First-principles data

When PtCoGeSi in Pmc2<sub>1</sub> is calculated with PET-OMat-S (machine-learned potential), the cell volume per atom is 14.2 Å³ per atom.
We ran r²SCAN+D3(BJ) on TiZrHfSe<sub>6</sub> in Cm (-1% uniaxial strain parallel to [100]) and found that its cell volume per atom is 24.0 Å³ per atom.
When Nb7Ru in Im-3m is calculated with HSE06, the N(E) within ~0.2 eV of E<sub>F</sub> is 0.947 states/eV per atom.
We ran HSE06 on GaNaS<sub>2</sub> in I-42d (lattice parameters set to AgGaS<sub>2</sub> values) and found that its CBM effective mass is 0.32 mₑ.
We ran HSE06 on Ga<sub>3</sub>BN<sub>2</sub>P<sub>2</sub> in P3m1 (remark: doubtful: it includes the strain energy of another functional's geometry) and found that its E<sub>form</sub> is -0.30 eV atom⁻¹.
When Sn4ZnSeTe4 in R3m (on the lattice of Pb4ZnSeTe4) is calculated with HSEsol (remark: doubtful: a control may not isolate what it is meant to, or may not be quite as described), the computed E<sub>g</sub>^dir is 0.753 eV.
When Ga<sub>3</sub>InN<sub>3</sub>Sb in Cm (+2.4% biaxial strain parallel to (001)) is calculated with SevenNet-l3i5 (machine-learned potential), the cell volume per atom is 19.5 Å³ per atom.
When PbAlBa<sub>2</sub>S<sub>6</sub> in P4/mmm is calculated with MACE-MPA-0 (machine-learned potential), the E<sub>form</sub> is -0.94 eV atom⁻¹.
When CoCu2 in P-3m1 (+3% biaxial strain in the (0001) plane) is calculated with r²SCAN, the computed E<sub>gap</sub> is 0.00 eV.
When Zn<sub>2</sub>Au<sub>2</sub>Co<sub>2</sub>ZrHf in P-4m2 is calculated with HISS, the computed E<sub>gap</sub> is 0.00 eV.
We ran SOGGA on cerium vanadate (CeVO<sub>4</sub>) in C2/c (lattice parameters set to CeNbO<sub>4</sub> values) and found that its largest on-site spin moment is 0.755 μB.
Experiment gives unstrained Co2B (I4/mcm) an ordered moment of 0.764 μB (for Co, saturation magnetization). When Co2B in I4/mcm (-1% uniaxial strain along [110]) is calculated with HSE12s (remark: doubtful: the cell isn't fully relaxed), the N(E) within ~0.2 eV of E<sub>F</sub> is 0.315 states/eV per atom, the electron spin polarization in an energy window around E<sub>F</sub> is -58.94 %, the largest on-site spin moment is 2.326 μB, the strain-induced change in total energy is 74.92 meV atom⁻¹ and the uniaxial tensile stress (negative in compression) is -2.050 GPa.
We ran HSE06 on HgCu<sub>2</sub>SiO<sub>4</sub> in Pmn2<sub>1</sub> (-2.25% uniaxial strain parallel to [010]) and found that its computed E<sub>gap</sub> is 0.25 eV.
Experiment gives unstrained Ag3PS4 (Pmn21) a band gap of 2.43 eV (powder, diffuse reflectance). We ran r²SCAN on silver thiophosphate (Ag<sub>3</sub>PS<sub>4</sub>) in I-42m (-2% biaxial strain parallel to (001)) and found that its computed E<sub>g</sub>^dir is 1.758 eV.
We ran PBEsol on BaRhSi in P213 (-3% biaxial strain in the (110) plane, other dimensions held) and found that its computed E<sub>gap</sub> is 0.00 eV.
We ran vdW-DF-cx on Sn<sub>2</sub>AuCuLa in I-4m2 (lattice parameters set to LaCuAuGe<sub>2</sub> values) and found that its computed E<sub>gap</sub> is 0.00 eV.